Simulation summary

| crystal | space group | system | theory | remark | result | expt. |
|---|---|---|---|---|---|---|
| Hf₂N₂Se | Immm | Bi substituting for Se (BiSe), 1/5 substitution | HSE06 | - | calculated widest gap near the Fermi level 0.975 eV; calculated gap between filled and empty levels 0.975 eV; net spin moment of the cell 1 μB; largest spin moment on one atom 0.360 μB | - |
| In3P2As | Pm | Sb substituting for P (site 3 of 4), 12.5% Sb | mBEEF | - | calculated widest gap near the Fermi level 0.341 eV; calculated gap between filled and empty levels 0.341 eV | - |
| Pt2CuS4 | P-1 | - | HSE06 | - | calculated widest gap near the Fermi level 0.955 eV; calculated gap between filled and empty levels 0.955 eV | - |
| orthorhombic magnesium silicon nitride | - | - | HSE03 | - | calculated widest gap near the Fermi level 5.310 eV; calculated gap between filled and empty levels 5.310 eV | band gap = 5.6 eV (X-ray emission and absorption) |
| CsSc2F7 | Cmmm | neutral F interstitial, 30-atom cell | DD-r2SCANH | doubtful | calculated widest gap near the Fermi level 6.966 eV | - |
| cubic titanium disulfide | - | Zn substituting for Ti (ZnTi), 1/16 substitution | HSE06 | - | calculated widest gap near the Fermi level 0.435 eV; calculated gap between filled and empty levels 0.000 eV | TiS2 (P-3m1): band gap = 0.3 eV (give or take 0.1, an indirect gap, at an unstated temperature, by angle-resolved photoemission, on a nearly stoichiometric sample) |
| ordered Cd₀.₁₂₅Hg₀.₅Zn₀.₃₇₅Te | Cmm2 | neutral Zn vacancy defect (VZn) (site 1 of 2), periodic cell with 32 atoms | HSE06 | - | calculated widest gap near the Fermi level 0.867 eV; calculated gap between filled and empty levels 0.000 eV | - |
| RbTe | Pbam | - | DSH | - | calculated widest gap near the Fermi level 2.253 eV; calculated gap between filled and empty levels 2.253 eV | - |
| In₂GaSe₃ | C2/m | - | HSE03 | - | calculated widest gap near the Fermi level 1.534 eV; calculated gap between filled and empty levels 1.534 eV | - |
| Li2TlAsS4 | I-42m | Hg substituting for Li, 1 in 8 | HSE06 | - | calculated widest gap near the Fermi level 1.576 eV; calculated gap between filled and empty levels 0.000 eV | - |
| Ge₉Si₅ | Imm2 | Al substituting for Ge (AlGe) (site 1 of 9), 1/18 substitution | HSE06 | - | calculated widest gap near the Fermi level 0.578 eV; calculated gap between filled and empty levels 0.000 eV | - |
| BeZn3Te4 | P-4m2 | - | r2SCAN | - | calculated widest gap near the Fermi level 2.206 eV; calculated gap between filled and empty levels 2.206 eV | - |
| ordered Sn₀.₅Ge₀.₅Se₀.₇₅Te₀.₂₅ | Pm | - | r2SCAN+rVV10 | - | calculated widest gap near the Fermi level 0.859 eV; calculated gap between filled and empty levels 0.859 eV | - |
| stannite Cu₂HgGeS₄ | I4̄2m | Pt substituting for Ge (PtGe), 1/4 substitution | HSE06 | - | calculated widest gap near the Fermi level 0.344 eV; calculated gap between filled and empty levels 0.344 eV | undoped Cu2HgGeS4 (high-temperature orthorhombic, Pmn21): band gap = 1.6 eV |
| Ag₂CdSiSe₂Te₂ | C2 | B substituting for Si (BSi), 1/4 substitution | PBEsol+D3(BJ) | - | calculated widest gap near the Fermi level 0.396 eV; calculated gap between filled and empty levels 0.000 eV | - |
| Sc₄C₃ | I4̄3d | - | HSE06 | - | calculated widest gap near the Fermi level 1.051 eV; calculated gap between filled and empty levels 1.051 eV | - |
| MnTa₂F₁₂ | - | nanosheet | HSEsol | - | calculated widest gap near the Fermi level 5.423 eV; calculated gap between filled and empty levels 5.423 eV; largest spin moment on one atom 4.656 μB | - |
| Y2ScN3 | Cmc21 | Cd substituting for Sc, 25% Cd | LDA | - | calculated widest gap near the Fermi level 1.013 eV; calculated gap between filled and empty levels 0.000 eV | - |
| RaSnF6 | R-3 | neutral Li interstitial, 24-atom cell | HISS | - | calculated widest gap near the Fermi level 5.454 eV; calculated gap between filled and empty levels 1.885 eV; net spin moment of the cell 1 μB; largest spin moment on one atom 0.268 μB | - |
| ordered Ga₀.₂Al₀.₈P₀.₄As₀.₆ | R3m | Si substituting for Ga (SiGa), 1/4 substitution | HSE06 | - | calculated widest gap near the Fermi level 1.779 eV; calculated gap between filled and empty levels 0.000 eV | - |
| GaAl₂As₃ | Pm | Zn substituting for Al (ZnAl) (site 4 of 4), 25% Zn doping | PBEsol | - | calculated widest gap near the Fermi level 0.956 eV; calculated gap between filled and empty levels 0.000 eV | - |
| Ba₄PtO₆ | R3̄c | Rh substituting for Pt (RhPt), 1/4 substitution | PBEsol | - | calculated widest gap near the Fermi level 1.690 eV; calculated gap between filled and empty levels 0.000 eV | - |
| CaAl₂O₄ (monocalcium aluminate) | P2₁/m | Rh substituting for Al (RhAl) (site 2 of 2), 1/8 substitution | r2SCAN | - | calculated widest gap near the Fermi level 3.160 eV; calculated gap between filled and empty levels 3.160 eV | - |
| SbSeCl | P2₁/m | neutral Se-on-Cl antisite defect (SeCl), periodic cell with 24 atoms | LDA | - | calculated widest gap near the Fermi level 0.655 eV; calculated gap between filled and empty levels 0.000 eV | - |